Calculated properties

Q: What does GGA-PBEsol give for an isolated sheet of VSnSe4 (uniaxially strained in-plane by +1%, normal to a shortest lattice vector)?
A: The work function is 5.45 eV.

Q: What does GGA-PBEsol give for ordered MgS0.8Se0.2 [No. 44]?
A: The hole effective mass (harmonic mean over directions) is 0.772 m_0.

Task: estimate the revPBE result for HfZrNbN3 [No. 44].
Answer: ΔEf -1.54 eV/atom

Q: What does r²SCAN give for Tl8C4Te2SeS [No. 160] (biaxially strained by -2% in the (11-20) plane)?
A: The volume per atom is 25.1 Å^3/atom.

Task: estimate the GGA-PBE result for GaSnP2 [No. 166] (P = 7.5 GPa).
Answer: volume per atom 17.9 Å^3/atom

Q: What does GGA-PBEsol give for ThCr2Si2-type BaPd2As2 (+3.6% biaxial (001) strain at constant perpendicular cell length)?
A: The average nearest-neighbor distance ⟨dNN⟩ is 2.773 angstrom and the shortest As nearest-neighbour distance is 2.594 angstrom.

Task: estimate the GGA-PBEsol result for Ba3ZrPbSnO9 [No. 38].
Answer: hole effective mass (harmonic mean over directions) 1.148 m_0

Q: What does revPBE give for spinel CdAl2O4?
A: The calculated band gap Eg is 2.67 eV.

Q: What does AM05 give for rock-salt SnSe [Fm-3m]?
A: The longitudinal sound velocity vl (polycrystalline) is 3.950 km/s, the transverse elastic wave velocity in the polycrystal is 2.284 km/s and the θD from the mean sound velocity is 253.4 K.
As measured, SnSe (Pnma) has a longitudinal speed of sound of 2730 m/s (ultrasonic pulse echo) and a transverse speed of sound of 1250 m/s (ultrasonic pulse echo). As measured, SnSe (orthorhombic Pnma) has a Debye temperature of 206 K (single crystal, calorimetric, heat capacity).

Q: What does LDA give for Hf3W3C5 [No. 8]?
A: The D(E) averaged from about 0.4 eV below to about 0.4 eV above EF is 0.361 states/eV per atom.

Q: What does LDA give for SnWO5 [No. 6] (+1.8% [100]/[010] shear strain) (remark: doubtful: the cells may differ in a second way, such as a distortion that only some of them made, so their differences needn't come from the stated change)?
A: The hole effective mass (harmonic mean over directions) is 2.181 m_0.

Q: What does GGA-PBEsol give for Cd3Zn3STe5 [No. 8] (biaxially strained by -0.5% in the (001) plane)?
A: The volume per atom is 29.0 Å^3/atom.